According to r2SCAN+rVV10, orthorhombic BaCuScTe3 (space group Cmcm, #63) has a formation energy of -1.36 eV/atom. At the r2SCAN+U level, ilmenite-type manganese metastannate shows a volume of 12.1 Å³/atom. In the lab, MnSnO3 (R-3) shows a volume of 12.02 Å³/atom (diffraction). According to r2SCAN, rhombohedral KHf3TaC3S2 (space group R3m, #160) has a magnetic moment of 0.00 μB/atom. According to r2SCAN, the (10-12) surface of Sc2InN (space group P63/mmc) has a surface energy of 1.42 J/m2. At the r2SCAN+rVV10, against HSE06's band edges level, interstitial H in rhombohedral AlSi2AsTe6 (space group R3, #146) shows a formation energy of interstitial H⁺ at the valence-band top, from H2 gas of 0.89 eV. At the r2SCAN+U level, triclinic TlCu3Ni3Ga(P2O7)4 (space group P1, #1) shows a density of 4.52 g/cm³ and an energy above competing phases of 61 meV/atom. At the r2SCAN level, rhombohedral ScZr2C2O2 (space group R-3m, #166) shows a bulk modulus of 201 GPa. According to derived from HSE06, and from the study of a defect (r2SCAN, against HSE06's band edges, with one trapped carrier's self-interaction removed), substitutional Li on the Mg site in wurtzite-derived magnesium germanium nitride has a distance of the dopant's acceptor level from the nearer band edge of 1.01 eV. According to r2SCAN, trigonal Al3SbTe6 (space group P-31c, #163) has a volume of 44.1 Å³/atom. According to r2SCAN, trigonal RbCuPtS3 (space group P-31m, #162) has a bulk modulus of 59 GPa. At the HSE06 level, rhombohedral CsRhGeSe2S2 (space group R3, #146) shows a theoretical least direct gap of 2.14 eV and a theoretical band gap with spin-orbit coupling of 2.01 eV. At the r2SCAN level, orthorhombic AlB (space group Cmcm, #63) shows a formation energy of 0.14 eV/atom.